crystal, space group, system, method, result, experimental value
LiFeCoGe, F-43m, -, r2SCAN, "lowest energy among non-FM spin configurations, referenced to FM 130 meV per magnetic atom", -
KO₃Os, "Pm3̄m, no. 221", -, r2SCAN, "site magnetic moment (max.) 0.98 μB; magnetisation μ_0M 0.00 T; lowest energy among non-FM spin configurations, referenced to FM -185 meV per magnetic atom", -
NbPSi, "P4/nmm, no. 129", -, PBE, net magnetization 0.00 μ_B/atom, -
Ba₂Pt₃Zn₁₄, "R3m, no. 160", without spin polarization, r2SCAN, mass density 9.09 g/cm^3; crystal binding energy relative to isolated atoms 2.55 eV atom⁻¹; total DOS at the Fermi energy 0.38 per eV per atom, -
BaO₄SrTc, "P4/nmm, no. 129", -, r2SCAN+rVV10, mass density 6.29 g/cm^3; formation energy with respect to competing phases 3 meV per atom; crystal binding energy relative to isolated atoms 5.83 eV atom⁻¹, -
ditellurium bromide, "P1̄, no. 2", -, rev-vdW-DF2, E_f -0.04 eV atom⁻¹, "Te2Br (phase not stated): formation enthalpy = -48.2 kJ/mol (298 K, e.m.f. of galvanic cells)"
F₇Na₂NiV, "Imma, no. 74", -, r2SCAN, V/N 12.5 Å3/atom, -
BaHgS₄Sn, "Ama2, no. 40", -, PBE, E_f -0.88 eV atom⁻¹, -
spinel LiO₄V₂, -, -, r2SCAN+U, "site magnetic moment (max.) 1.38 μB; magnetisation μ_0M 0.50 T; lowest energy among non-FM spin configurations, referenced to FM 9 meV per magnetic atom", -
Cr2V3Se6, R-3, -, r2SCAN, E_f -0.96 eV atom⁻¹, -
chromium nitride, "P2₁/m, no. 11", -, r2SCAN, "site magnetic moment (max.) 2.56 μB; magnetisation μ_0M 0.00 T; magnitude of the spin polarisation of the Fermi-level density of states 0.0 %; lowest energy among non-FM spin configurations, referenced to FM -150 meV per magnetic atom", "CrN (orthorhombic, Pnma): ordered moment = 2.4 μB (for Cr)"
NbMoSi4, P6422, -, r2SCAN, mass density 5.99 g/cm^3; formation energy with respect to competing phases 28 meV per atom; crystal binding energy relative to isolated atoms 5.60 eV atom⁻¹; total DOS at the Fermi energy 0.25 per eV per atom, -
EuSe₂Tl, "R3̄m, no. 166", -, r2SCAN+rVV10, E_f -1.36 eV atom⁻¹, -
BiBrHgSe₂, "C2/m, no. 12", -, HSE06, calculated bandgap energy 1.00 eV, -
LiAu3S2, R-3m, -, r2SCAN+rVV10, V/N 23.2 Å3/atom, -
AgCuF5, P-1, -, r2SCAN, mass density 4.43 g/cm^3; formation energy with respect to competing phases 83 meV per atom; crystal binding energy relative to isolated atoms 3.04 eV atom⁻¹, -
La2LuScO6, P21/c, -, HSE06, calculated minimum direct band gap 6.14 eV; mass density 7.06 g/cm^3; formation energy with respect to competing phases 9 meV per atom, -
ordered Ge₀.₅Si₀.₅HCl₃, "Pmn2₁, no. 31", -, r2SCAN+rVV10, net magnetization 0.00 μ_B/atom, -
ClSbTe, "P3m1, no. 156", -, HSE06, calculated bandgap energy 1.55 eV, -
lithium metaborate, "P2₁2₁2₁, no. 19", -, r2SCAN, calculated bandgap energy 6.01 eV, LiBO2 (P21/c): optical gap = 7.56 eV (vacuum-UV transmission cutoff)
Br₆P₄S₃Se₃, "R3, no. 146", -, r2SCAN+D4, E_f -0.25 eV atom⁻¹, -
CaCuP, "P6₃/mmc, no. 194", -, PBE, mass density 4.00 g/cm^3; formation energy with respect to competing phases -127 meV per atom; crystal binding energy relative to isolated atoms 3.85 eV atom⁻¹; total DOS at the Fermi energy 0.08 per eV per atom, -
calcium nitride fluoride, "R3̄m, no. 166", -, HSE06, calculated bandgap energy 3.10 eV, -
Ba₂H₄Pd, "Pnma, no. 62", -, r2SCAN, E_f -0.63 eV atom⁻¹, -
Fe₂P₂U, "I4/mmm, no. 139", -, r2SCAN, site magnetic moment (max.) 2.14 μB; magnetisation μ_0M 0.18 T; magnitude of the spin polarisation of the Fermi-level density of states 46 %, -
Mn2Fe5O12, P1, -, r2SCAN+U, mass density 5.13 g/cm^3; formation energy with respect to competing phases 75 meV per atom, -
Os8Al9, I4/mmm, -, r2SCAN, V/N 13.5 Å3/atom, -
sodium pyrosilicate, "R3̄, no. 148", -, "a search for other structures (PBEsol, from learned potentials' guesses)", energy difference E(lowest other structure found) − E(crystal) -29 meV per atom, -
Br₃KNi, "Pnma, no. 62", -, r2SCAN+U+rVV10, calculated bandgap energy 2.49 eV, -
Cu₂F₈GdK, "I422, no. 97", -, r2SCAN, V/N 13.9 Å3/atom, -
Ca2Ni5B2, R-3m, -, r2SCAN, E_f -0.33 eV atom⁻¹, -
GaLiO₆Si₂, "C222, no. 21", -, r2SCAN, E_f -2.70 eV atom⁻¹, -